According to HISS, the In_{Ga} defect in ordered Ga₀.₂₅Al₀.₇₅P₀.₇₅Sb₀.₂₅ in P3m1 (substitution level 1/4) has a calculated largest spacing between adjacent energy levels near the Fermi level of 0.960 eV and a calculated energy of the lowest unoccupied state relative to the highest occupied state of 0.960 eV. According to HSE06, Mg₄AlNbO₈ in F4̄3m has a calculated largest spacing between adjacent energy levels near the Fermi level of 5.345 eV and a calculated energy of the lowest unoccupied state relative to the highest occupied state of 5.345 eV. According to mBEEF, the As_{Se} defect (site 1 of 5) in a sheet of ordered GaTe₀.₃₇₅Se₀.₆₂₅ (doped with 20% arsenic) has a calculated largest spacing between adjacent energy levels near the Fermi level of 1.286 eV and a calculated energy of the lowest unoccupied state relative to the highest occupied state of 0.000 eV. At the r²SCAN level, a neutral H interstitial in In3Ga5N8 in Cm (32-atom cell) shows a calculated largest spacing between adjacent energy levels near the Fermi level of 1.046 eV and a calculated energy of the lowest unoccupied state relative to the highest occupied state of 0.000 eV. At the r2SCAN0 level, stannite Cu₂HgSiTe₄ in I4̄2m shows a calculated largest spacing between adjacent energy levels near the Fermi level of 1.688 eV and a calculated energy of the lowest unoccupied state relative to the highest occupied state of 1.688 eV. According to HSE06, the Zn_{S}⁰ defect (next to 1 Cd, 2 Hg and 1 Zn) in CdHgZnS₃ in Pmm2 (calculated in a cell of 24 atoms) has a calculated largest spacing between adjacent energy levels near the Fermi level of 0.937 eV. At the HISS level, the I_{S} defect (site 4 of 4) in BiS₂ in C2/m (substitution level 1/24) shows a calculated largest spacing between adjacent energy levels near the Fermi level of 1.711 eV, a calculated energy of the lowest unoccupied state relative to the highest occupied state of 1.711 eV, a total spin moment m_s of the cell of 1 μ_B and a highest spin magnetic moment among all atomic sites of 0.566 μ_B. Experimentally, undoped BiS2 (C2/m) has an optical gap of 1.1 eV (at an unstated temperature, by UV-Vis-NIR spectroscopy). At the HSE06 level, the Va_{Ba}⁰ defect in BaMg₂Bi₂ in I4/mmm (calculated in a cell of 45 atoms) shows a calculated largest spacing between adjacent energy levels near the Fermi level of 0.467 eV. According to HSE06, KRhSe₂ in R3̄m has a calculated largest spacing between adjacent energy levels near the Fermi level of 1.817 eV and a calculated energy of the lowest unoccupied state relative to the highest occupied state of 1.817 eV. At the GGA-PBEsol level, the Cu_{Bi}⁰ defect in CuBiSF₂ in Cmcm (calculated in a cell of 30 atoms) shows a calculated largest spacing between adjacent energy levels near the Fermi level of 1.170 eV and a calculated energy of the lowest unoccupied state relative to the highest occupied state of 0.398 eV. At the HSE03 level, ordered Ga₀.₆₂₅Al₀.₃₇₅P₀.₆₂₅As₀.₃₇₅ in Pm shows a calculated largest spacing between adjacent energy levels near the Fermi level of 0.997 eV and a calculated energy of the lowest unoccupied state relative to the highest occupied state of 0.997 eV. According to RS-DDH, the Sb_{In} defect in wolframite-type InVO₄ in P2/c (substitution level 1/4) has a calculated largest spacing between adjacent energy levels near the Fermi level of 1.786 eV and a calculated energy of the lowest unoccupied state relative to the highest occupied state of 1.786 eV. At the HISS level, a neutral O vacancy in CsBiO2 in C2/c (32-atom cell) shows a calculated largest spacing between adjacent energy levels near the Fermi level of 1.930 eV and a calculated energy of the lowest unoccupied state relative to the highest occupied state of 1.930 eV. According to r²SCAN, Mn substituting for Fe in rhombohedral BiFeO3 in R3c (1 in 6) has a calculated largest spacing between adjacent energy levels near the Fermi level of 0.715 eV and a calculated energy of the lowest unoccupied state relative to the highest occupied state of 0.715 eV. According to HSE06, a neutral Zr vacancy in Sc2PbZrO6 in R3 (70-atom cell) has a calculated largest spacing between adjacent energy levels near the Fermi level of 2.209 eV and a calculated energy of the lowest unoccupied state relative to the highest occupied state of 2.209 eV. At the BLYP level, a neutral Ca vacancy in CaNb2O6 in C2/m (36-atom cell) shows a calculated largest spacing between adjacent energy levels near the Fermi level of 3.444 eV and a calculated energy of the lowest unoccupied state relative to the highest occupied state of 0.000 eV. According to DSH, a neutral Te-on-Se antisite (site 2 of 3) in Cd6Se5Te in Pmm2 (24-atom cell) has a calculated largest spacing between adjacent energy levels near the Fermi level of 1.646 eV and a calculated energy of the lowest unoccupied state relative to the highest occupied state of 1.646 eV. According to HSE06, the Au_{Sn} defect in SrSn₂As₂ in R3̄m (substitution level 1/14) has a calculated largest spacing between adjacent energy levels near the Fermi level of 0.326 eV and a calculated energy of the lowest unoccupied state relative to the highest occupied state of 0.000 eV. At the mBEEF level, the Hf_{Zr} defect in MgZrF₆ in Fm3̄m (substitution level 1/4) shows a calculated largest spacing between adjacent energy levels near the Fermi level of 7.542 eV and a calculated energy of the lowest unoccupied state relative to the highest occupied state of 7.542 eV. According to HSE06, As substituting for N in YTiNO2 in I212121 (1 in 8) has a calculated largest spacing between adjacent energy levels near the Fermi level of 1.842 eV and a calculated energy of the lowest unoccupied state relative to the highest occupied state of 1.842 eV. According to DD-r2SCANH, Ca3WO6 in R-3 has a calculated largest spacing between adjacent energy levels near the Fermi level of 6.156 eV and a calculated energy of the lowest unoccupied state relative to the highest occupied state of 6.156 eV. When Ca3WO6 (P21/c) is measured, the band gap is 3.6 eV (powder, diffuse reflectance). According to r²SCAN, ordered In₀.₅Al₀.₅P₀.₅As₀.₅ in Pmn2₁ has a calculated largest spacing between adjacent energy levels near the Fermi level of 1.764 eV and a calculated energy of the lowest unoccupied state relative to the highest occupied state of 1.764 eV. At the WC level, the As_{O} defect (site 1 of 5) in triclinic CaGe₂O₅ (substitution level 1/20) shows a calculated largest spacing between adjacent energy levels near the Fermi level of 0.471 eV and a calculated energy of the lowest unoccupied state relative to the highest occupied state of 0.471 eV. At the AM05 level, the Mnᵢ⁰ defect in CsLiMnTe₂ in I4̄m2 (calculated in a cell of 45 atoms) (remark: not the ground state) shows a calculated largest spacing between adjacent energy levels near the Fermi level of 0.334 eV and a calculated energy of the lowest unoccupied state relative to the highest occupied state of 0.122 eV. At the r²SCAN level, In substituting for Ga (site 1 of 3) in Ga3As2Sb in P21 (1 in 12) shows a calculated largest spacing between adjacent energy levels near the Fermi level of 0.355 eV and a calculated energy of the lowest unoccupied state relative to the highest occupied state of 0.355 eV. According to GGA-PBEsol, the Sc_{In}⁰ defect in ScCd₃InO₆ in R3m (calculated in a cell of 44 atoms) has a calculated largest spacing between adjacent energy levels near the Fermi level of 0.567 eV and a calculated energy of the lowest unoccupied state relative to the highest occupied state of 0.567 eV. According to HSE06, the As_{Zn}⁰ defect in CaZnAsH in R3̄m (calculated in a cell of 56 atoms) (remark: doubtful) has a calculated largest spacing between adjacent energy levels near the Fermi level of 0.582 eV. According to optB88-vdW, a neutral Zn vacancy in RbAgZnS2 in Cmme (40-atom cell) (remark: doubtful: the moment doesn't fit the electron count, so bands are partly filled on this k-mesh) has a calculated largest spacing between adjacent energy levels near the Fermi level of 2.093 eV and a calculated energy of the lowest unoccupied state relative to the highest occupied state of 0.000 eV. In the lab, undoped RbAgZnS2 (alloy, I4/mmm) shows a band gap of 2.05 eV (UV-vis diffuse reflectance). At the vdW-DF-C09 level, the Ba_{Sr} defect in SrLu₂O₄ in Fddd (substitution level 1/4) shows a calculated largest spacing between adjacent energy levels near the Fermi level of 2.995 eV and a calculated energy of the lowest unoccupied state relative to the highest occupied state of 2.995 eV. According to DD-r2SCANH, In5GaP5As in Cm has a calculated largest spacing between adjacent energy levels near the Fermi level of 1.447 eV and a calculated energy of the lowest unoccupied state relative to the highest occupied state of 1.447 eV. At the DD-RSH-CAM level, LaTl5S4 in P-1 shows a calculated largest spacing between adjacent energy levels near the Fermi level of 1.562 eV and a calculated energy of the lowest unoccupied state relative to the highest occupied state of 1.562 eV. According to HSE06, the Cd_{Hg} defect (site 2 of 3) in Hg₃Zn₃SeTe₅ in Pm (substitution level 1/6) has a calculated largest spacing between adjacent energy levels near the Fermi level of 0.827 eV and a calculated energy of the lowest unoccupied state relative to the highest occupied state of 0.827 eV.